First-principles data

TaNi3 (P21/m) by HSE -> ΔE$_f$ -0.30 eV atom⁻¹
tetragonal MnNi intermetallic (P4/mmm, tetragonal) by RPBE -> ΔE$_f$ -0.21 eV atom⁻¹
beta-NaFeO2-type LiGaSe$_2$ by MS2 -> ΔE$_f$ -0.96 eV atom⁻¹
tetragonal lanthanum boride (LaB$_4$) (P4/mbm, tetragonal) by AM05 -> ΔE$_f$ -0.58 eV atom⁻¹
tetragonal Ca$_2$MgSi$_2$O$_7$ (P$\bar{4}$2$_1$m, tetragonal) by optB88-vdW -> ΔE$_f$ -3.21 eV atom⁻¹ [experiment: formation enthalpy = -3877.2 kJ/mol (akermanite, 298 K)]
pyrite CoS$_2$ by optB88-vdW -> ΔE$_f$ -0.46 eV atom⁻¹ [experiment: formation enthalpy = -140.2 kJ/mol (cattierite, 298 K)]
orthorhombic Tl$_3$AsS$_4$ (Pnma, orthorhombic) by r²SCAN -> ΔE$_f$ -0.39 eV atom⁻¹
orthorhombic rubidium copper zirconium sulfide (RbCuZrS$_3$) (Cmcm, orthorhombic) by r2SCAN+rVV10 -> ΔE$_f$ -1.51 eV atom⁻¹
inverse spinel CuFe$_2$O$_4$ (Imma, orthorhombic) by PBE0 -> ΔE$_f$ -1.46 eV atom⁻¹ [experiment: CuFe2O4 (phase not stated): formation enthalpy = -230.69 kcal/mol (single crystal, 298 K)]
monoclinic K$_3$Ta$_2$AsSe$_{11}$ (Cc, monoclinic) by revPBE -> ΔE$_f$ -0.70 eV atom⁻¹
tetragonal TeI$_4$ (I4$_1$/amd, tetragonal) by GGA-PBE -> ΔE$_f$ -0.12 eV atom⁻¹ [experiment: TeI4 (phase not stated): formation enthalpy = -35.9 kJ/mol (298.15 K, heat of solution)]
rock-salt TmAs (Fm-3m) by DFT-LDA -> ΔE$_f$ -1.57 eV atom⁻¹ [experiment: formation enthalpy = -72.8 kcal/mol (NaCl structure)]
anti-CdI2-type Ta$_2$C by BLYP -> ΔE$_f$ -0.54 eV atom⁻¹ [experiment: formation enthalpy = -51 kcal/mol (298 K)]
tetragonal TmAu$_2$ intermetallic (I4/mmm, tetragonal) by GGA-PBE -> ΔE$_f$ -0.90 eV atom⁻¹
Pt2B (P63/mmc) by SCAN -> ΔE$_f$ -0.23 eV atom⁻¹
eulytite (Bi$_4$Si$_3$O$_{12}$) by vdW-DF-cx -> ΔE$_f$ -2.08 eV atom⁻¹
In2Te3 (Imm2) by GGA-PBE -> ΔE$_f$ -0.31 eV atom⁻¹ [experiment: In2Te3 (β, F-43m): formation enthalpy = -199 kJ/mol]
marcasite CrSb$_2$ by RPBE -> ΔE$_f$ 0.03 eV atom⁻¹
tetragonal neodymium telluride (NdTe$_2$) (P4/nmm, tetragonal) by GGA-PBEsol -> ΔE$_f$ -1.29 eV atom⁻¹
tetragonal AgInS$_2$ by rev-vdW-DF2 -> ΔE$_f$ -0.44 eV atom⁻¹
rock salt ZrN by rev-vdW-DF2 -> ΔE$_f$ -1.94 eV atom⁻¹ [experiment: formation enthalpy = -365.3 kJ/mol, or -1.893 eV/atom (298 K, NIST-JANAF thermochemical tables)]
tetragonal HfAu$_2$ intermetallic (I4/mmm, tetragonal) by OFR2 -> ΔE$_f$ -0.59 eV atom⁻¹
orthorhombic cobalt silicide (Co$_2$Si) (Pnma, orthorhombic) by r2SCAN+rVV10 -> ΔE$_f$ -0.33 eV atom⁻¹ [experiment: formation enthalpy = -115 kJ/mol (298 K)]
monoclinic Tl$_2$TeI$_6$ (P2$_1$/c, monoclinic) by vdW-DF2 -> ΔE$_f$ -0.43 eV atom⁻¹
C14 ScMn$_2$ (P6$_3$/mmc, hexagonal) by PET-OMat (a learned potential that was trained on PBE), at its own relaxed structure and not DFT's -> ΔE$_f$ -0.13 eV atom⁻¹
Na2Ta4O11 (R-3c) by SCAN -> ΔE$_f$ -2.97 eV atom⁻¹
cubic Ru$_3$Sn$_7$ intermetallic (Im$\bar{3}$m, cubic) by HSEsol -> ΔE$_f$ -0.31 eV atom⁻¹
C15 LaRh2 (Fd-3m) by r²SCAN -> ΔE$_f$ -0.72 eV atom⁻¹
tetragonal La$_2$O$_2$Te (I4/mmm, tetragonal) by optB88-vdW -> ΔE$_f$ -3.22 eV atom⁻¹
chalcopyrite CdSnAs$_2$ by r²SCAN -> ΔE$_f$ -0.20 eV atom⁻¹ [experiment: formation enthalpy = -60.7 kJ/mol]
cubic perovskite TlMnCl3 (Pm-3m) by BLYP -> ΔE$_f$ -1.16 eV atom⁻¹
orthorhombic rubidium copper vanadium sulfide (Rb$_2$CuVS$_4$) (Fddd, orthorhombic) by revPBE -> ΔE$_f$ -1.02 eV atom⁻¹